MgGa2S4 (C2/c, #15) was studied in r²SCAN+D3, where its electronic permittivity equals 5.22.
Within r²SCANh, layered perovskite Sr2Nb2O7 (Cmc21, #36) is found to have an electronic permittivity of 4.15.
Within r²SCANh, MgAl2O4 spinel (Fd-3m, #227) is found to have an electronic permittivity of 2.84. In experiments on it, the electronic permittivity is 2.96 (square of refractive index).
Within r²SCAN, scheelite-type BaMoO4 is found to have an electronic permittivity of 3.38.
Within r²SCAN, PrScO3 (Pnma, #62) is found to have an electronic permittivity of 4.56.
zinc blende CuCl was studied in r²SCAN+D3, where its electronic permittivity equals 4.53. Experiment gives CuCl (F-43m) an electronic permittivity of 3.7.
InBr (Cmcm, #63) was studied in GGA-PBE, where its electronic permittivity equals 6.75. Experimentally, InBr (Cmcm) has an electronic permittivity of 6.5.
Within revPBE, alpha-Bi2Mo3O12 is found to have an electronic permittivity of 3.37.
cubic Sc2O3 (Ia-3) was studied in GGA-PBE, where its electronic permittivity equals 4.60. When it is measured, the electronic permittivity is 4 (from n squared).
natisite-type Li2TiGeO5 was studied in HSE, where its electronic permittivity equals 3.28.
Within r²SCAN+D3, alpha-BiB3O6 (C2, #5) is found to have an electronic permittivity of 3.40. As measured, BiB3O6 (C2) has an electronic permittivity of 2.9 (monoclinic, single crystal, along b, 300 K, polarized IR reflectivity).
Ba3NiTa2O9 (P-3m1) was studied in BLYP, where its electronic permittivity equals 5.23.
Within GGA-PBE, wurtzite CdSe is found to have an electronic permittivity of 7.76. Experiment gives it an electronic permittivity of 6.4.
Within revPBE+D3, hexagonal perovskite Ba5Nb4O15 is found to have an electronic permittivity of 5.01.
CsCl-type TlBr was studied in r²SCANh, where its electronic permittivity equals 5.26. Experimentally, it has an electronic permittivity of 5.41 (CsCl type).
Within r²SCANh, B4C (Cm, #8) is found to have an electronic permittivity of 6.56.